DFT results

We ran PW91 on a two-dimensional (2D) nanosheet of Ge1 Se1 and found that its calculated lowest direct band-gap energy E_dir is 1.136 eV. We ran HSE06 hybrid DFT on Cd1 Te1 (-1.2% axial strain in the [111] direction) and found that its calculated lowest direct band-gap energy E_dir is 1.257 eV. In experiments on unstrained Cd1 Te1 (zinc blende, F-43m), the band gap is 1.5 eV. When thortveitite-type In2Ge2O7 [C2/m] (under 6 GPa) is calculated with HSE06@PBE, the calculated lowest direct band-gap energy E_dir is 3.764 eV. Experiment gives In2Ge2O7 (C2/m) at ambient pressure a band gap of 4.43 eV. When cubic ordered Cd2Sn0.5Si0.5O4 [F-43m] is calculated with r2SCAN meta-GGA, the calculated lowest direct band-gap energy E_dir is 1.147 eV. We ran GW (G₀W₀@PBEsol) on ScGaAlN3 [Imm2] and found that its calculated lowest direct band-gap energy E_dir is 3.309 eV. We ran HSE06 hybrid DFT on trigonal ordered Mg0.25Zn0.75Se0.5Te0.5 [P3m1] (+1.6% (0001) biaxial strain) and found that its calculated lowest direct band-gap energy E_dir is 1.709 eV. We ran HSE06@PBE on Ta2O5 [Cmmm] (-0.5% biaxial strain in the (010) plane) and found that its calculated lowest direct band-gap energy E_dir is 4.667 eV. As measured, unstrained Ta2O5 (Amm2) has a band gap of 4.0 eV (powder, diffuse reflectance). When tetragonal Ba1 Hf2 O6 Pb1 [P4/mmm] (-3% (001) biaxial strain) is calculated with DFT-LDA, the calculated lowest direct band-gap energy E_dir is 3.523 eV.